First-principles data

compound & symmetry & case & theory & remark & ionization potential [eV] & expt. \\
\hline
PdPtS$_{4}$ & - & 2D sheet & GGA-PBEsol & - & 6.28 & - \\
ordoñezite (ZnSb$_{2}$O$_{6}$) & - & (001) surface plane, 18.7 Å thick layer & PBE+D3 & - & 7.13 & - \\
ordered In$_{0.5}$Al$_{0.5}$N (11$\bar{2}$0) & #156 & 6.7 Å thick layer & GGA-PBE & - & 5.43 & - \\
antifluorite Li$_{2}$O (111) & - & 10.7 Å thick layer & r²SCAN & - & 4.14 & - \\
In$_{2}$NAs (11$\bar{2}$0) & #160 & 7.7 Å thick layer & GGA-PBEsol & - & 4.83 & - \\
β-Si$_{3}$N$_{4}$ (0001) & #176 & 4.4 Å thick layer & PBE+D3(BJ) & - & 6.02 & - \\
SnTiS$_{4}$ & - & thin film exposing the (110) face, approximately 8 Å thick, indexed in the ordered unit cell, with Se on the outermost S sites & r²SCAN & - & 6.28 & - \\
Al$_{4}$SiO$_{8}$ (001) & #12 & 22.1 Å thick layer & GGA-PBEsol & - & 6.65 & - \\
BiSbS$_{3}$ & #8 & 2D sheet, number of layers: 1 & HSE & - & 6.66 & - \\
Bi$_{2}$Te$_{3}$ & #166 & 2D sheet, 2L & PBE+D3(BJ) & - & 4.98 & Bi2Te3 (R-3m): ionisation energy 5.3 eV (photoemission threshold) \\
zinc-blende ZnSe (110) & - & 10.0 Å thick layer & HSEsol & - & 6.36 & ionisation energy 6.82 eV ((110) face) \\
BiAs$_{2}$SbSe$_{3}$Te$_{3}$ & - & 2D sheet & HSE & doubtful & 5.54 & - \\
Si2GeSn & R3m & (11-20) surface, 10.3 Å film, hydrogen-capped & HSE & - & 4.84 & - \\
BiI$_{3}$ & #162 & 2D sheet, number of layers: 1 & optB86b-vdW & - & 6.58 & BiI3 (R-3): ionisation energy 6.3 eV (film, ultraviolet photoelectron spectroscopy) \\
BiSb$_{3}$Se$_{3}$Te$_{3}$ & #8 & 2D sheet, 2L & vdW-DF & doubtful & 5.34 & - \\
cubic BAs (110) & - & 15.3 Å thick layer & GGA-PBE & - & 5.09 & - \\
LuRbOS (11$\bar{2}$0) & #160 & 3.7 Å thick layer & GGA-PBE & - & 4.80 & - \\
Hf2ZrS3Se3 & Cm & sheet, 2 layers & HSE06@PBE & - & 6.17 & - \\
lonsdaleite Ge (11$\bar{2}$0) & - & film thickness: 4.0 Å, termination: H & r²SCAN & - & 5.59 & - \\
W$_{3}$S$_{4}$Se$_{2}$ & #8 & 2D sheet, 2L & rev-vdW-DF2 & doubtful & 4.84 & - \\
BiSbTe$_{3}$ & #10 & 2D sheet, 2L & PBE+D3(BJ) & - & 4.78 & - \\
ordered AlTe$_{0.25}$Se$_{0.25}$S$_{0.5}$ & - & neutral missing sulfur atom (V$_\text{S}$) (site 2 of 2) in a sheet, 32 atoms per supercell & r²SCAN & doubtful & 5.57 & - \\
NbLaBa$_{2}$O$_{6}$ (010) & #12 & 9.2 Å thick layer & GGA-PBEsol & - & 4.77 & - \\
o-HfO$_{2}$ (100) & #29 & 13.2 Å thick layer & GGA-PBE & - & 7.01 & - \\